{"formula": "monoclinic benzene (C6H6)", "sg": "P21/c", "case": "at 1 GPa", "xc": "HSE06+D3", "volume [Å³ per atom]": 8.8, "experiment": "C6H6 (P21/c) at ambient pressure: volume 8.58 Å³/atom (296 K, diffraction)"}
{"formula": "orthorhombic PbCuInS3", "sg": "Ama2", "xc": "r2SCAN", "calculated smallest direct gap [eV]": 0.941}
{"formula": "cubic AgFe4Hf", "sg": "F-43m", "xc": "LDA", "magnetic moment [μB per atom]": 0.91}
{"formula": "Cd3Hg2S5", "sg": "Imm2", "case": "-0.75% biaxial strain in the (001) plane", "xc": "HSE06", "longest distance from S to its first shell of neighbours [Å]": 2.563, "strain normal to the (001) plane [%]": 1.074}
{"formula": "monoclinic InAlCu4S6", "sg": "Cm", "xc": "HISS", "volume [Å³ per atom]": 19.0}
{"formula": "Co2ZrSi2", "sg": "I4/mmm", "xc": "r2SCAN", "lattice constant a [Å]": 3.719, "lattice constant c [Å]": 9.600, "density [g/cm³]": 6.634, "mean distance to the nearest neighbour [Å]": 2.357, "shortest distance from Co to its first shell of neighbours [Å]": 2.225, "longest distance from Co to its first shell of neighbours [Å]": 2.225}
{"formula": "tetragonal CrKF2Cl2", "sg": "P4/mmm", "xc": "r2SCAN", "remark": "not the ground state", "largest spin moment on one atom [μB]": 2.852}
{"formula": "wurtzite CuH", "case": "+2.4% biaxial strain in the (0001) plane, other dimensions held", "xc": "TPSS", "hole mass (harmonic mean over directions) [m_e]": 0.511}
{"formula": "AsF3", "sg": "P63/mmc", "xc": "PBEsol", "volume [Å³ per atom]": 10.4}
{"formula": "cubic double perovskite TaBiBa2O6", "case": "at 2.5 GPa", "xc": "HSE06", "calculated smallest direct gap [eV]": 3.651, "hole mass (harmonic mean over directions) [m_e]": 0.345, "experiment": "TaBiBa2O6 (R-3): band gap 3.2 eV (film, 40 nm, optical absorption)"}
{"formula": "cubic Hf2CaBaO6", "sg": "Fm-3m", "case": "on the lattice of BaSrHf2O6", "xc": "r²SCAN+rVV10", "electron effective mass [electron masses]": 0.50}
{"formula": "trigonal AlGaPSb", "sg": "P3m1", "xc": "LDA", "formation energy [eV per atom]": -0.20}
{"formula": "monoclinic Cu2Na2Rb2SbP", "sg": "Pm", "xc": "PBEsol", "calculated band gap [eV]": 0.24}
{"formula": "trigonal Ti4ZrSe10", "sg": "P-3m1", "xc": "LDA", "density of states within about 0.4 eV of the Fermi level [states/eV per atom]": 0.395}
{"formula": "monoclinic Ag7Au3", "sg": "C2/m", "xc": "r2SCAN", "density of states within about 0.2 eV of the Fermi level [states/eV per atom]": 0.249, "shear modulus (Hill average) [GPa]": 30.60, "Young's modulus (Hill average) [GPa]": 84.44, "Poisson's ratio (Hill average)": 0.380, "longitudinal speed of sound in a polycrystal [km/s]": 3.499, "transverse speed of sound in a polycrystal [km/s]": 1.541}
{"formula": "tetragonal SnPt6W", "sg": "P4/mmm", "xc": "MACE-MPA-0 (machine-learned potential)", "elastic constant C44 [GPa]": 42.15, "Poisson's ratio (Hill average)": 0.386, "longitudinal speed of sound in a polycrystal [km/s]": 3.882, "transverse speed of sound in a polycrystal [km/s]": 1.672, "elastic Debye temperature [K]": 221.7}
{"formula": "Fe3Co3Ni2", "sg": "Immm", "xc": "PBEsol", "magnetic moment [μB per atom]": 1.80}
{"formula": "trigonal AlPSnS", "sg": "P3m1", "xc": "r²SCAN+D3(BJ)", "volume [Å³ per atom]": 24.3}
{"formula": "trigonal SnZnPbS3", "sg": "P3m1", "xc": "PBEsol", "density of states within about 0.2 eV of the Fermi level [states/eV per atom]": 0.058}
{"formula": "NpIr2Si2", "sg": "P4/nmm", "case": "+1.5% uniaxial strain along [001]", "xc": "PET-OMat-S (machine-learned potential)", "remark": "not the ground state; without LO-TO splitting", "highest zone-center phonon [cm⁻¹]": 423}
{"formula": "monoclinic AgLa2Si2", "sg": "C2/m", "xc": "PBEsol", "density of states within about 0.2 eV of the Fermi level [states/eV per atom]": 0.628}
{"formula": "SiGeS4", "sg": "I-4", "xc": "HSE06", "lattice constant a [Å]": 5.648, "lattice constant c [Å]": 8.829, "density [g/cm³]": 2.700, "mean distance to the nearest neighbour [Å]": 2.144}
{"formula": "hexagonal AcCsSe2", "sg": "P63/mmc", "xc": "SevenNet-l3i5 (machine-learned potential)", "volume [Å³ per atom]": 39.3}
{"formula": "MgCuAgZn6", "sg": "Cm", "xc": "PBEsol", "density of states within about 0.2 eV of the Fermi level [states/eV per atom]": 0.260}